- In$_{3}$Au$_{2}$(0001) surface (space group P6$_{3}$/mmc), film 19.9 angstroms in thickness: hybrid DFT (HSE06) calculated band gap 0.00 eV
- Ga$_{6}$Pd$_{2}$Ni$_{2}$Ca (space group Amm2): hybrid DFT (HSE06) calculated band gap 0.00 eV
- Sc3ZnAl2 (space group P4/mmm), (110) surface, 7.0 Å film: hybrid DFT (HSE06) calculated band gap 0.00 eV
- YNbO4 (space group P2/c), (010) surface, 5.4 Å film: DFT (PBEsol) calculated band gap 3.95 eV; vs lab value: bulk YNbO4 (C2/c): band gap 4.1 eV (powder, absorption edge and luminescence excitation)
- Al$_{2}$In$_{2}$CaSrTe$_{8}$ (space group P422): hybrid DFT (HSE06) calculated band gap 1.35 eV
- GaIn$_{4}$As$_{4}$Sb(100) surface (space group Imm2), film 8.6 angstroms in thickness: GAM calculated band gap 0.65 eV
- CmAs (space group Fm-3m): DFT (PBEsol) calculated band gap 0.00 eV
- Rb2ZrCl2I4 (space group C2/m): sX-LDA calculated band gap 2.51 eV
- BaMgH4 (space group Cmcm), (110) surface, 11.8 Å film: hybrid DFT (HSE06) calculated band gap 3.03 eV
- PdP$_{2}$S$_{6}$ (space group C2), atomically thin sheet, 3-layer: rev-vdW-DF2 calculated band gap 0.71 eV
- AlFe$_{3}$Nb$_{2}$ (space group P6$_{3}$/mmc): MS1 calculated band gap 0.00 eV
- SnInAu$_{5}$Co (space group Pm): HISS calculated band gap 0.00 eV
- ordered Ge$_{0.2}$Si$_{0.8}$ (space group I4$_{1}$/amd): hybrid DFT (HSE06) calculated band gap 1.07 eV; vs lab value: Ge0.2Si0.8 (alloy, amorphous): optical gap 1.62 eV (film, hydrogenated (a-Si1-xGex:H), glow discharge)
- SrPd2Al (space group Pmmn), (010) surface, 13.8 Å film: hybrid DFT (HSE06) calculated band gap 0.00 eV
- Cu$_{2}$MgBa(11-20) surface (space group R-3m), film 6.8 angstroms in thickness: HSE12s calculated band gap 0.00 eV
- Pd$_{2}$MgSr (space group R-3m): HSE03 calculated band gap 0.00 eV
- vacancy-ordered double perovskite Cs2HfBr6 (space group Fm-3m): HSE12s calculated band gap 4.57 eV
- Ba2SrAl2As4 (space group C2/m), (010) surface, 4.2 Å film: HSE12s calculated band gap 1.77 eV
- ordered In$_{0.2}$Al$_{0.8}$N(100) surface (space group I-4), film 3.5 angstroms in thickness: HISS calculated band gap 1.92 eV; vs lab value: In0.2Al0.8N (alloy, P63mc): band gap 4.44 eV (film, in the basal plane, 300 K, spectroscopic ellipsometry)
- NbTaGe (space group Pnma): DFT (PBEsol) calculated band gap 0.00 eV
- Zn$_{2}$Pd$_{3}$Ti(101) surface (space group P4/mmm), film 11.0 angstroms in thickness: DFT (LDA) calculated band gap 0.00 eV
- AgPd$_{2}$Sc$_{4}$, (0001) thin film, about 15 Å thick, orientation given in the ordered crystal's axes, with zirconium in place of the outermost scandium: DFT (PBEsol) calculated band gap 0.00 eV
- Bi$_{2}$Sr$_{2}$O$_{2}$Te$_{3}$ (space group C2/m): HISS+SOC calculated band gap 0.94 eV
- Pt$_{2}$MgCa$_{2}$, (100) thin film, ~9 Å thick, outermost Ca replaced by Sr: HISS calculated band gap 0.00 eV
- HgCdZn$_{2}$Se$_{4}$ (space group I-42m): hybrid DFT (HSE06) calculated band gap 1.33 eV
- AlGa$_{2}$InO$_{6}$(001) surface (space group C2/c), film 10.4 angstroms in thickness: sX-LDA calculated band gap 2.97 eV
- Sb2SeTe2 (space group C2/m), sheet, 1 layer: hybrid DFT (HSE06) calculated band gap 0.92 eV; vs lab value: bulk Sb2SeTe2 (alloy, R-3m): band gap 0.42 eV (98 K, FTIR)
- CuDySb$_{2}$ (space group P4/nmm): rMS-RPBEl calculated band gap 0.00 eV
- CrTi$_{5}$N$_{6}$ (space group C2/m): hybrid DFT (HSE06) (remark: not the ground state) calculated band gap 0.00 eV
- AgYS$_{2}$(100) surface (space group P2/m), film 19.4 angstroms in thickness: r²SCAN+SOC calculated band gap 2.39 eV
- TaSnTiS$_{6}$ (space group Cm), atomically thin sheet, layer number N = 1: r²SCAN+rVV10+SOC calculated band gap 0.00 eV
- NbHf$_{2}$TiC$_{4}$(11-20) surface (space group R3m), film 6.4 angstroms in thickness: hybrid DFT (HSE06) calculated band gap 0.00 eV